DFT results

GGA-PBE run on RuNbP2 (No. 156), under 6 GPa finished: a-axis lattice constant = 3.977 Å, c-axis length = 4.991 Å, calculated density = 6.216 g/cm3, mean nearest-neighbor separation = 2.371 Å, average P-site bond length (4 nearest neighbors) = 2.391 Å
PBE+D3(BJ) run on Zn3In2S6 (No. 156) finished: a-axis lattice constant = 3.864 Å, c-axis length = 18.15 Å, calculated density = 4.374 g/cm3, mean nearest-neighbor separation = 2.375 Å, shortest In–X distance (X in the first shell) = 2.460 Å, maximum first-shell bond length around indium = 2.666 Å [observed: a = 3.87, c = 18.9 Å (diffraction); Zn3In2S6 (hexagonal): density = 4.23 g/cm³]
GGA-PBEsol run on CoNiO4, sheet finished: a-axis lattice constant = 2.788 Å, b = 4.828 Å, mean nearest-neighbor separation = 1.854 Å, thickness between the outermost atoms = 1.859 Å, shortest Ni–X distance (X in the first shell) = 1.860 Å, maximum first-shell bond length around nickel = 1.861 Å
GGA-PBEsol run on WMoO6 (P21/m), -0.5% biaxial strain in the (001) plane finished: a-axis lattice constant = 3.944 Å, b = 5.276 Å, c-axis length = 10.65 Å, calculated density = 5.630 g/cm3, mean nearest-neighbor separation = 1.818 Å, shortest O–X distance (X in the first shell) = 1.719 Å
GGA-PBE run on PrNi2Bi2 (P4/nmm) finished: a-axis lattice constant = 4.658 Å, c-axis length = 10.22 Å
GGA-PBE run on Sn4P3 (R-3m), -0.75% uniaxial strain along [11-20] finished: a-axis lattice constant = 4.013 Å, c-axis length = 36.07 Å, calculated density = 5.652 g/cm3, mean nearest-neighbor separation = 2.731 Å, shortest Sn–X distance (X in the first shell) = 2.684 Å, maximum first-shell bond length around tin = 2.978 Å [observed: unstrained Sn4P3 (As3Sn4 type, R-3m): density = 5.87 g/cm³ (X-ray diffraction); unstrained Sn4P3 (hR7, R-3m): a = 3.968, c = 35.33 Å]
r²SCAN run on β-Ti3Au (No. 223) finished: a-axis lattice constant = 5.088 Å, calculated density = 8.588 g/cm3, mean nearest-neighbor separation = 2.619 Å, shortest Ti–X distance (X in the first shell) = 2.544 Å, maximum first-shell bond length around titanium = 3.116 Å [observed: a = 5.094 Å (A15)]
GGA-PBEsol run on CoPt2Ni (No. 65), (010) in-plane biaxial strain of +1% finished: a-axis lattice constant = 5.399 Å, b = 7.135 Å, c-axis length = 2.698 Å, calculated density = 16.23 g/cm3, mean nearest-neighbor separation = 2.612 Å, shortest Pt–X distance (X in the first shell) = 2.612 Å
PBE+U run on Cs4Mn3NiF12 (No. 166) finished: a-axis lattice constant = 6.342 Å, c-axis length = 30.74 Å
GGA-PBE run on MoS2, 2D sheet finished: a-axis lattice constant = 3.183 Å, mean nearest-neighbor separation = 2.413 Å, thickness between the outermost atoms = 3.127 Å, shortest Mo–X distance (X in the first shell) = 2.413 Å, maximum first-shell bond length around molybdenum = 2.413 Å
GGA-PBEsol run on RuS2 (No. 58) finished: a-axis lattice constant = 4.511 Å, b = 5.605 Å, c-axis length = 3.562 Å, calculated density = 6.091 g/cm3, mean nearest-neighbor separation = 2.267 Å [observed: RuS2 (pyrite, Pa-3): density = 6.248 g/cm³ (298 K, X-ray diffraction)]
PBE+D3(BJ) run on B4N3P (No. 25) finished: a-axis lattice constant = 2.671 Å, b = 6.677 Å, c-axis length = 4.725 Å, calculated density = 2.291 g/cm3, mean nearest-neighbor separation = 1.513 Å
GGA-PBE run on CuAu-ordered In0.5Ga0.5Sb finished: a-axis lattice constant = 4.537 Å, c-axis length = 6.450 Å, calculated density = 5.355 g/cm3, mean nearest-neighbor separation = 2.753 Å
GGA-PBE run on Ga8P2As3Sb3 (No. 156) finished: a-axis lattice constant = 4.137 Å, c-axis length = 27.30 Å, calculated density = 4.966 g/cm3, mean nearest-neighbor separation = 2.502 Å
GGA-PBEsol run on Co6Pd (No. 12), (001) in-plane biaxial strain of -1.2% finished: a-axis lattice constant = 7.815 Å, b = 3.491 Å, c-axis length = 5.667 Å, calculated density = 9.987 g/cm3, mean nearest-neighbor separation = 2.421 Å, shortest Pd–X distance (X in the first shell) = 2.498 Å
r2SCAN+rVV10 run on ordered Sn1.5Si0.5C (No. 156), (0001) in-plane biaxial strain of +1.2% finished: a-axis lattice constant = 3.289 Å, c-axis length = 12.29 Å, calculated density = 5.884 g/cm3, mean nearest-neighbor separation = 2.130 Å, shortest C–X distance (X in the first shell) = 1.487 Å, maximum first-shell bond length around carbon = 1.487 Å
GGA-PBEsol run on gamma-CuTi-type TiAg, under 1.5 GPa finished: a-axis lattice constant = 2.860 Å, c-axis length = 8.009 Å, calculated density = 7.893 g/cm3, mean nearest-neighbor separation = 2.809 Å, shortest Ti–X distance (X in the first shell) = 2.757 Å, maximum first-shell bond length around titanium = 2.881 Å [observed: TiAg (tP4, P4/nmm) at ambient pressure: a = 4.11 Å]
r²SCAN run on RhCu2Al3 (No. 42), under 5 GPa finished: a-axis lattice constant = 4.618 Å, b = 9.097 Å, c-axis length = 7.591 Å, calculated density = 6.477 g/cm3, mean nearest-neighbor separation = 2.432 Å, shortest Cu–X distance (X in the first shell) = 2.309 Å
GGA-PBE run on Mg2Pt2TlHgSi2 (No. 156), (0001) in-plane biaxial strain of +2.4% finished: a-axis lattice constant = 4.306 Å, c-axis length = 21.25 Å, calculated density = 8.756 g/cm3, mean nearest-neighbor separation = 2.709 Å, shortest Tl–X distance (X in the first shell) = 3.199 Å, maximum first-shell bond length around thallium = 3.793 Å
GGA-PBEsol run on Mo3InSe3 (No. 176) finished: a-axis lattice constant = 8.745 Å, c-axis length = 4.478 Å, calculated density = 7.162 g/cm3, mean nearest-neighbor separation = 2.692 Å, shortest Mo–X distance (X in the first shell) = 2.589 Å, maximum first-shell bond length around molybdenum = 2.710 Å [observed: a = 8.881 Å]
PBE+D3(BJ) run on WMoS2Se2 (No. 187), (0001) in-plane biaxial strain of +1.5% finished: a-axis lattice constant = 3.261 Å, c-axis length = 12.33 Å, calculated density = 7.338 g/cm3, mean nearest-neighbor separation = 2.479 Å, shortest S–X distance (X in the first shell) = 2.426 Å, maximum first-shell bond length around sulfur = 2.426 Å
GGA-PBE run on Ba2SrZr2SnO9 (No. 156), (0001) in-plane biaxial strain of -1% finished: a-axis lattice constant = 5.877 Å, c-axis length = 7.315 Å, calculated density = 6.127 g/cm3, mean nearest-neighbor separation = 2.252 Å, shortest Sr–X distance (X in the first shell) = 2.901 Å, maximum first-shell bond length around strontium = 2.991 Å
GGA-PBEsol run on YLuO3 (No. 148), under 4.5 GPa finished: a-axis lattice constant = 5.623 Å, c-axis length = 14.57 Å, calculated density = 7.789 g/cm3, mean nearest-neighbor separation = 2.157 Å, average Lu-site bond length (6 nearest neighbors) = 2.196 Å
GGA-PBEsol run on Mo2IrCu (No. 25), under 8 GPa finished: a-axis lattice constant = 2.681 Å, b = 4.322 Å, c-axis length = 4.714 Å, calculated density = 13.61 g/cm3, mean nearest-neighbor separation = 2.655 Å, shortest Ir–X distance (X in the first shell) = 2.644 Å